Computed values

compound; space group; method; remark; result; measured
Cs2SmReN4; P21/m; r2SCAN; -; "BTE-calculated LTC along the a axis at 300 K using r2SCAN 0.93 W/m·K; b-axis κ_l at T = 300 K obtained by solving the BTE with the r²SCAN functional 1.65 W/m·K; lattice thermal conductivity along [001] at 300 K obtained by solving the BTE with r2SCAN force constants 1.65 W/m·K; Λ_50 at 300 K (phonon BTE, r2SCAN) 11.6 nm; average lattice thermal conductivity κ_L at 300 K without isotope scattering (Boltzmann transport equation, r2SCAN) 1.41 W/m·K; 4-phonon to total scattering rate ratio for heat-carrying modes (phonon BTE, r2SCAN, 300 K) 13.2 %"; -
ZnCo2Se4; P3m1; r²SCAN+rVV10; "without scattering by electrons or spins; metallic, and in good metals electrons carry most of the heat; the lattice part leaves out scattering by electrons, so may be too high"; "BTE-calculated LTC along the a axis at 300 K using r2SCAN 6.40 W/m·K; b-axis κ_l at T = 300 K obtained by solving the BTE with the r²SCAN functional 6.40 W/m·K; lattice thermal conductivity along [001] at 300 K obtained by solving the BTE with r2SCAN force constants 0.54 W/m·K; average lattice thermal conductivity κ_L at 300 K without isotope scattering (Boltzmann transport equation, r2SCAN) 4.59 W/m·K; lattice contribution to the thermal conductivity at 300 K, maximized over direction (Boltzmann equation, r2SCAN functional) 6.40 W/m·K"; -
ZnBe3Te4; P-43m; r2SCAN; -; "BTE-calculated LTC along the a axis at 300 K using r2SCAN 24.18 W/m·K; b-axis κ_l at T = 300 K obtained by solving the BTE with the r²SCAN functional 24.18 W/m·K; lattice thermal conductivity along [001] at 300 K obtained by solving the BTE with r2SCAN force constants 24.18 W/m·K; Λ_50 at 300 K (phonon BTE, r2SCAN) 140.9 nm; average lattice thermal conductivity κ_L at 300 K without isotope scattering (Boltzmann transport equation, r2SCAN) 27.29 W/m·K; 4-phonon to total scattering rate ratio for heat-carrying modes (phonon BTE, r2SCAN, 300 K) 8.3 %"; -
luzonite-type In3GaAs4; P-43m; r²SCAN+rVV10; -; "BTE-calculated LTC along the a axis at 300 K using r2SCAN 18.07 W/m·K; b-axis κ_l at T = 300 K obtained by solving the BTE with the r²SCAN functional 18.07 W/m·K; lattice thermal conductivity along [001] at 300 K obtained by solving the BTE with r2SCAN force constants 18.07 W/m·K; Λ_50 at 300 K (phonon BTE, r2SCAN) 286.1 nm; average lattice thermal conductivity κ_L at 300 K without isotope scattering (Boltzmann transport equation, r2SCAN) 18.11 W/m·K; 4-phonon to total scattering rate ratio for heat-carrying modes (phonon BTE, r2SCAN, 300 K) 15.4 %"; Ga0.25In0.75As (alloy, F-43m): thermal conductivity = 0.08 W/(cm K) (polycrystal, 300 K)
Cd2In6Sn2AsP9; C2; r²SCAN+rVV10; -; "BTE-calculated LTC along the a axis at 300 K using r2SCAN 14.66 W/m·K; b-axis κ_l at T = 300 K obtained by solving the BTE with the r²SCAN functional 17.35 W/m·K; lattice thermal conductivity along [001] at 300 K obtained by solving the BTE with r2SCAN force constants 18.20 W/m·K; Λ_50 at 300 K (phonon BTE, r2SCAN) 300.0 nm; average lattice thermal conductivity κ_L at 300 K without isotope scattering (Boltzmann transport equation, r2SCAN) 17.14 W/m·K; 4-phonon to total scattering rate ratio for heat-carrying modes (phonon BTE, r2SCAN, 300 K) 18.9 %"; -
Be2 S1 Se1; P-42c; r2SCAN; -; "BTE-calculated LTC along the a axis at 300 K using r2SCAN 53.28 W/m·K; b-axis κ_l at T = 300 K obtained by solving the BTE with the r²SCAN functional 53.28 W/m·K; lattice thermal conductivity along [001] at 300 K obtained by solving the BTE with r2SCAN force constants 51.44 W/m·K; Λ_50 at 300 K (phonon BTE, r2SCAN) 359.0 nm; average lattice thermal conductivity κ_L at 300 K without isotope scattering (Boltzmann transport equation, r2SCAN) 62.90 W/m·K; 4-phonon to total scattering rate ratio for heat-carrying modes (phonon BTE, r2SCAN, 300 K) 3.4 %"; -
C3 Cl2 Li6; P21/c; r2SCAN; -; "BTE-calculated LTC along the a axis at 300 K using r2SCAN 1.97 W/m·K; b-axis κ_l at T = 300 K obtained by solving the BTE with the r²SCAN functional 1.95 W/m·K; lattice thermal conductivity along [001] at 300 K obtained by solving the BTE with r2SCAN force constants 1.72 W/m·K; Λ_50 at 300 K (phonon BTE, r2SCAN) 11.1 nm; average lattice thermal conductivity κ_L at 300 K without isotope scattering (Boltzmann transport equation, r2SCAN) 1.91 W/m·K; 4-phonon to total scattering rate ratio for heat-carrying modes (phonon BTE, r2SCAN, 300 K) 15.2 %"; -
YSc5N6; C2/m; r2SCAN; -; "BTE-calculated LTC along the a axis at 300 K using r2SCAN 14.40 W/m·K; b-axis κ_l at T = 300 K obtained by solving the BTE with the r²SCAN functional 13.89 W/m·K; lattice thermal conductivity along [001] at 300 K obtained by solving the BTE with r2SCAN force constants 14.84 W/m·K; Λ_50 at 300 K (phonon BTE, r2SCAN) 65.2 nm; average lattice thermal conductivity κ_L at 300 K without isotope scattering (Boltzmann transport equation, r2SCAN) 14.36 W/m·K; 4-phonon to total scattering rate ratio for heat-carrying modes (phonon BTE, r2SCAN, 300 K) 6.0 %"; -
CsAsO3; P21/c; r2SCAN; -; "BTE-calculated LTC along the a axis at 300 K using r2SCAN 0.73 W/m·K; b-axis κ_l at T = 300 K obtained by solving the BTE with the r²SCAN functional 1.49 W/m·K; lattice thermal conductivity along [001] at 300 K obtained by solving the BTE with r2SCAN force constants 0.73 W/m·K; Λ_50 at 300 K (phonon BTE, r2SCAN) 4.4 nm; average lattice thermal conductivity κ_L at 300 K without isotope scattering (Boltzmann transport equation, r2SCAN) 1.01 W/m·K; 4-phonon to total scattering rate ratio for heat-carrying modes (phonon BTE, r2SCAN, 300 K) 21.0 %"; -
Ru2TiGe; P4/mmm; r2SCAN; "without scattering by electrons; metallic, and in good metals electrons carry most of the heat; the lattice part leaves out scattering by electrons, so may be too high"; "BTE-calculated LTC along the a axis at 300 K using r2SCAN 18.18 W/m·K; b-axis κ_l at T = 300 K obtained by solving the BTE with the r²SCAN functional 18.18 W/m·K; lattice thermal conductivity along [001] at 300 K obtained by solving the BTE with r2SCAN force constants 12.75 W/m·K; average lattice thermal conductivity κ_L at 300 K without isotope scattering (Boltzmann transport equation, r2SCAN) 18.96 W/m·K; lattice contribution to the thermal conductivity at 300 K, maximized over direction (Boltzmann equation, r2SCAN functional) 18.18 W/m·K"; Ru2TiGe (Fm-3m): thermal conductivity = 11.2 W/(m K) (polycrystal, 300 K, less the electrons' part, PPMS thermal transport)
Ba1 O6 Rb1 W1 Y1; P42/mmc; r2SCAN; -; "BTE-calculated LTC along the a axis at 300 K using r2SCAN 4.09 W/m·K; b-axis κ_l at T = 300 K obtained by solving the BTE with the r²SCAN functional 4.09 W/m·K; lattice thermal conductivity along [001] at 300 K obtained by solving the BTE with r2SCAN force constants 4.13 W/m·K; Λ_50 at 300 K (phonon BTE, r2SCAN) 13.0 nm; average lattice thermal conductivity κ_L at 300 K without isotope scattering (Boltzmann transport equation, r2SCAN) 4.13 W/m·K; 4-phonon to total scattering rate ratio for heat-carrying modes (phonon BTE, r2SCAN, 300 K) 11.7 %"; -
Cd4 S1 Se3; P63mc; r2SCAN; -; "BTE-calculated LTC along the a axis at 300 K using r2SCAN 6.71 W/m·K; b-axis κ_l at T = 300 K obtained by solving the BTE with the r²SCAN functional 6.71 W/m·K; lattice thermal conductivity along [001] at 300 K obtained by solving the BTE with r2SCAN force constants 7.41 W/m·K; Λ_50 at 300 K (phonon BTE, r2SCAN) 277.9 nm; average lattice thermal conductivity κ_L at 300 K without isotope scattering (Boltzmann transport equation, r2SCAN) 7.06 W/m·K; r2SCAN four-phonon scattering fraction for heat-carrying modes at 300 K 39 %"; -
Dy2O2S; P-3m1; r2SCAN; -; "BTE-calculated LTC along the a axis at 300 K using r2SCAN 17.79 W/m·K; b-axis κ_l at T = 300 K obtained by solving the BTE with the r²SCAN functional 17.79 W/m·K; lattice thermal conductivity along [001] at 300 K obtained by solving the BTE with r2SCAN force constants 12.05 W/m·K; Λ_50 at 300 K (phonon BTE, r2SCAN) 61.9 nm; average lattice thermal conductivity κ_L at 300 K without isotope scattering (Boltzmann transport equation, r2SCAN) 16.04 W/m·K; 4-phonon to total scattering rate ratio for heat-carrying modes (phonon BTE, r2SCAN, 300 K) 4.0 %"; -
Al1 Ga2 N3; Imm2; r2SCAN; -; "BTE-calculated LTC along the a axis at 300 K using r2SCAN 149.86 W/m·K; b-axis κ_l at T = 300 K obtained by solving the BTE with the r²SCAN functional 114.26 W/m·K; lattice thermal conductivity along [001] at 300 K obtained by solving the BTE with r2SCAN force constants 116.96 W/m·K; Λ_50 at 300 K (phonon BTE, r2SCAN) 376.7 nm; average lattice thermal conductivity κ_L at 300 K without isotope scattering (Boltzmann transport equation, r2SCAN) 137.05 W/m·K; 4-phonon to total scattering rate ratio for heat-carrying modes (phonon BTE, r2SCAN, 300 K) 2.5 %"; -
Mo1 O6 Sr3; P21/c; r2SCAN; -; "BTE-calculated LTC along the a axis at 300 K using r2SCAN 1.56 W/m·K; b-axis κ_l at T = 300 K obtained by solving the BTE with the r²SCAN functional 1.52 W/m·K; lattice thermal conductivity along [001] at 300 K obtained by solving the BTE with r2SCAN force constants 1.66 W/m·K; Λ_50 at 300 K (phonon BTE, r2SCAN) 10.5 nm; average lattice thermal conductivity κ_L at 300 K without isotope scattering (Boltzmann transport equation, r2SCAN) 1.62 W/m·K; 4-phonon to total scattering rate ratio for heat-carrying modes (phonon BTE, r2SCAN, 300 K) 20.0 %"; -
As3 P1 Sn2 Zn2; C2; r²SCAN+rVV10; -; "BTE-calculated LTC along the a axis at 300 K using r2SCAN 18.81 W/m·K; b-axis κ_l at T = 300 K obtained by solving the BTE with the r²SCAN functional 18.72 W/m·K; lattice thermal conductivity along [001] at 300 K obtained by solving the BTE with r2SCAN force constants 17.57 W/m·K; Λ_50 at 300 K (phonon BTE, r2SCAN) 335.2 nm; average lattice thermal conductivity κ_L at 300 K without isotope scattering (Boltzmann transport equation, r2SCAN) 19.08 W/m·K; 4-phonon to total scattering rate ratio for heat-carrying modes (phonon BTE, r2SCAN, 300 K) 10.0 %"; ZnSnP0.5As1.5 (alloy, I-42d): thermal conductivity = 2.8 W/(m K) (300 K, flash thermal diffusivity)
MgMoN2; P63/mmc; r2SCAN; -; "BTE-calculated LTC along the a axis at 300 K using r2SCAN 67.24 W/m·K; b-axis κ_l at T = 300 K obtained by solving the BTE with the r²SCAN functional 67.24 W/m·K; lattice thermal conductivity along [001] at 300 K obtained by solving the BTE with r2SCAN force constants 30.48 W/m·K; Λ_50 at 300 K (phonon BTE, r2SCAN) 84.3 nm; average lattice thermal conductivity κ_L at 300 K without isotope scattering (Boltzmann transport equation, r2SCAN) 67.13 W/m·K; 4-phonon to total scattering rate ratio for heat-carrying modes (phonon BTE, r2SCAN, 300 K) 1.7 %"; -
Al1 As2 K1 Mg1; P21/c; r2SCAN; -; "BTE-calculated LTC along the a axis at 300 K using r2SCAN 5.46 W/m·K; b-axis κ_l at T = 300 K obtained by solving the BTE with the r²SCAN functional 5.11 W/m·K; lattice thermal conductivity along [001] at 300 K obtained by solving the BTE with r2SCAN force constants 1.90 W/m·K; Λ_50 at 300 K (phonon BTE, r2SCAN) 30.8 nm; average lattice thermal conductivity κ_L at 300 K without isotope scattering (Boltzmann transport equation, r2SCAN) 4.19 W/m·K; 4-phonon to total scattering rate ratio for heat-carrying modes (phonon BTE, r2SCAN, 300 K) 10.0 %"; -
orthorhombic-I ZrO2; Pbca; r2SCAN; -; "BTE-calculated LTC along the a axis at 300 K using r2SCAN 11.77 W/m·K; b-axis κ_l at T = 300 K obtained by solving the BTE with the r²SCAN functional 9.40 W/m·K; lattice thermal conductivity along [001] at 300 K obtained by solving the BTE with r2SCAN force constants 11.46 W/m·K; Λ_50 at 300 K (phonon BTE, r2SCAN) 46.5 nm; average lattice thermal conductivity κ_L at 300 K without isotope scattering (Boltzmann transport equation, r2SCAN) 11.02 W/m·K; 4-phonon to total scattering rate ratio for heat-carrying modes (phonon BTE, r2SCAN, 300 K) 2.3 %"; ZrO2 (phase not stated): thermal conductivity = 2 W/(m K) (ceramic, stabilised)
Li1 S2 V1; C2/m; r2SCAN; without scattering by spins; "BTE-calculated LTC along the a axis at 300 K using r2SCAN 2.52 W/m·K; b-axis κ_l at T = 300 K obtained by solving the BTE with the r²SCAN functional 7.65 W/m·K; lattice thermal conductivity along [001] at 300 K obtained by solving the BTE with r2SCAN force constants 5.04 W/m·K; average lattice thermal conductivity κ_L at 300 K without isotope scattering (Boltzmann transport equation, r2SCAN) 4.89 W/m·K; lattice contribution to the thermal conductivity at 300 K, maximized over direction (Boltzmann equation, r2SCAN functional) 7.65 W/m·K"; -
Ba6 Hf1 O8; Fm-3m; r2SCAN; -; "BTE-calculated LTC along the a axis at 300 K using r2SCAN 1.84 W/m·K; b-axis κ_l at T = 300 K obtained by solving the BTE with the r²SCAN functional 1.84 W/m·K; lattice thermal conductivity along [001] at 300 K obtained by solving the BTE with r2SCAN force constants 1.84 W/m·K; Λ_50 at 300 K (phonon BTE, r2SCAN) 7.0 nm; average lattice thermal conductivity κ_L at 300 K without isotope scattering (Boltzmann transport equation, r2SCAN) 1.84 W/m·K; 4-phonon to total scattering rate ratio for heat-carrying modes (phonon BTE, r2SCAN, 300 K) 12.9 %"; -
Lu1 Sc5 Te10 Tl2; C2/m; r2SCAN; -; "BTE-calculated LTC along the a axis at 300 K using r2SCAN 0.26 W/m·K; b-axis κ_l at T = 300 K obtained by solving the BTE with the r²SCAN functional 0.63 W/m·K; lattice thermal conductivity along [001] at 300 K obtained by solving the BTE with r2SCAN force constants 0.30 W/m·K; Λ_50 at 300 K (phonon BTE, r2SCAN) 2.2 nm; average lattice thermal conductivity κ_L at 300 K without isotope scattering (Boltzmann transport equation, r2SCAN) 0.41 W/m·K; 4-phonon to total scattering rate ratio for heat-carrying modes (phonon BTE, r2SCAN, 300 K) 19.7 %"; -
Ga2 Te5; Pnnm; r²SCAN+rVV10; -; "BTE-calculated LTC along the a axis at 300 K using r2SCAN 2.13 W/m·K; b-axis κ_l at T = 300 K obtained by solving the BTE with the r²SCAN functional 1.60 W/m·K; lattice thermal conductivity along [001] at 300 K obtained by solving the BTE with r2SCAN force constants 4.91 W/m·K; Λ_50 at 300 K (phonon BTE, r2SCAN) 24.2 nm; average lattice thermal conductivity κ_L at 300 K without isotope scattering (Boltzmann transport equation, r2SCAN) 2.92 W/m·K; 4-phonon to total scattering rate ratio for heat-carrying modes (phonon BTE, r2SCAN, 300 K) 7.9 %"; -
alumotantite (AlTaO4); -; r2SCAN; -; "BTE-calculated LTC along the a axis at 300 K using r2SCAN 14.09 W/m·K; b-axis κ_l at T = 300 K obtained by solving the BTE with the r²SCAN functional 6.89 W/m·K; lattice thermal conductivity along [001] at 300 K obtained by solving the BTE with r2SCAN force constants 12.61 W/m·K; Λ_50 at 300 K (phonon BTE, r2SCAN) 48.0 nm; average lattice thermal conductivity κ_L at 300 K without isotope scattering (Boltzmann transport equation, r2SCAN) 11.24 W/m·K; 4-phonon to total scattering rate ratio for heat-carrying modes (phonon BTE, r2SCAN, 300 K) 4.6 %"; AlTaO4 (C2/m): thermal conductivity = 3.9 W/(m K) (polycrystal, 94.5% dense, 298 K, laser flash with DSC heat capacity)
Cs1 Cu1 Ge1 Se3; P2221; r2SCAN; -; "BTE-calculated LTC along the a axis at 300 K using r2SCAN 1.35 W/m·K; b-axis κ_l at T = 300 K obtained by solving the BTE with the r²SCAN functional 0.89 W/m·K; lattice thermal conductivity along [001] at 300 K obtained by solving the BTE with r2SCAN force constants 1.53 W/m·K; Λ_50 at 300 K (phonon BTE, r2SCAN) 22.0 nm; average lattice thermal conductivity κ_L at 300 K without isotope scattering (Boltzmann transport equation, r2SCAN) 1.28 W/m·K; 4-phonon to total scattering rate ratio for heat-carrying modes (phonon BTE, r2SCAN, 300 K) 10.5 %"; -
CuPt-ordered InGaP2; R3m; r2SCAN; -; "BTE-calculated LTC along the a axis at 300 K using r2SCAN 45.74 W/m·K; b-axis κ_l at T = 300 K obtained by solving the BTE with the r²SCAN functional 45.74 W/m·K; lattice thermal conductivity along [001] at 300 K obtained by solving the BTE with r2SCAN force constants 42.45 W/m·K; Λ_50 at 300 K (phonon BTE, r2SCAN) 332.1 nm; average lattice thermal conductivity κ_L at 300 K without isotope scattering (Boltzmann transport equation, r2SCAN) 45.84 W/m·K; 4-phonon to total scattering rate ratio for heat-carrying modes (phonon BTE, r2SCAN, 300 K) 20.0 %"; -
Na2 Nb1 O4 Ta1; Pm; r2SCAN; -; "BTE-calculated LTC along the a axis at 300 K using r2SCAN 15.03 W/m·K; b-axis κ_l at T = 300 K obtained by solving the BTE with the r²SCAN functional 22.26 W/m·K; lattice thermal conductivity along [001] at 300 K obtained by solving the BTE with r2SCAN force constants 6.66 W/m·K; Λ_50 at 300 K (phonon BTE, r2SCAN) 40.8 nm; average lattice thermal conductivity κ_L at 300 K without isotope scattering (Boltzmann transport equation, r2SCAN) 14.46 W/m·K; 4-phonon to total scattering rate ratio for heat-carrying modes (phonon BTE, r2SCAN, 300 K) 4.0 %"; -
LiNbO3-type ZnSnO3; R3c; r2SCAN; -; "BTE-calculated LTC along the a axis at 300 K using r2SCAN 7.70 W/m·K; b-axis κ_l at T = 300 K obtained by solving the BTE with the r²SCAN functional 7.70 W/m·K; lattice thermal conductivity along [001] at 300 K obtained by solving the BTE with r2SCAN force constants 8.80 W/m·K; Λ_50 at 300 K (phonon BTE, r2SCAN) 63.0 nm; average lattice thermal conductivity κ_L at 300 K without isotope scattering (Boltzmann transport equation, r2SCAN) 8.16 W/m·K; 4-phonon to total scattering rate ratio for heat-carrying modes (phonon BTE, r2SCAN, 300 K) 12.5 %"; -
Br1 Cl1 Na2 Rb2 Sb2 Sn2; P-3m1; r²SCAN+rVV10; -; "BTE-calculated LTC along the a axis at 300 K using r2SCAN 1.48 W/m·K; b-axis κ_l at T = 300 K obtained by solving the BTE with the r²SCAN functional 1.48 W/m·K; lattice thermal conductivity along [001] at 300 K obtained by solving the BTE with r2SCAN force constants 0.78 W/m·K; Λ_50 at 300 K (phonon BTE, r2SCAN) 11.3 nm; average lattice thermal conductivity κ_L at 300 K without isotope scattering (Boltzmann transport equation, r2SCAN) 1.26 W/m·K; 4-phonon to total scattering rate ratio for heat-carrying modes (phonon BTE, r2SCAN, 300 K) 15.7 %"; -
Cu3 S3 Se1 V1; Cmc21; r²SCAN+rVV10; -; "BTE-calculated LTC along the a axis at 300 K using r2SCAN 9.22 W/m·K; b-axis κ_l at T = 300 K obtained by solving the BTE with the r²SCAN functional 9.56 W/m·K; lattice thermal conductivity along [001] at 300 K obtained by solving the BTE with r2SCAN force constants 8.82 W/m·K; Λ_50 at 300 K (phonon BTE, r2SCAN) 147.0 nm; average lattice thermal conductivity κ_L at 300 K without isotope scattering (Boltzmann transport equation, r2SCAN) 9.40 W/m·K; 4-phonon to total scattering rate ratio for heat-carrying modes (phonon BTE, r2SCAN, 300 K) 13.4 %"; -
Ag2 Hg1 Si1 Te4; Pmn21; r2SCAN; -; "BTE-calculated LTC along the a axis at 300 K using r2SCAN 0.55 W/m·K; b-axis κ_l at T = 300 K obtained by solving the BTE with the r²SCAN functional 0.42 W/m·K; lattice thermal conductivity along [001] at 300 K obtained by solving the BTE with r2SCAN force constants 0.54 W/m·K; Λ_50 at 300 K (phonon BTE, r2SCAN) 52.4 nm; average lattice thermal conductivity κ_L at 300 K without isotope scattering (Boltzmann transport equation, r2SCAN) 0.51 W/m·K; 4-phonon to total scattering rate ratio for heat-carrying modes (phonon BTE, r2SCAN, 300 K) 30.7 %"; -
ZnGa2SiAs4; I-42m; r2SCAN; -; "BTE-calculated LTC along the a axis at 300 K using r2SCAN 25.07 W/m·K; b-axis κ_l at T = 300 K obtained by solving the BTE with the r²SCAN functional 25.07 W/m·K; lattice thermal conductivity along [001] at 300 K obtained by solving the BTE with r2SCAN force constants 24.34 W/m·K; Λ_50 at 300 K (phonon BTE, r2SCAN) 258.1 nm; average lattice thermal conductivity κ_L at 300 K without isotope scattering (Boltzmann transport equation, r2SCAN) 25.51 W/m·K; 4-phonon to total scattering rate ratio for heat-carrying modes (phonon BTE, r2SCAN, 300 K) 9.1 %"; -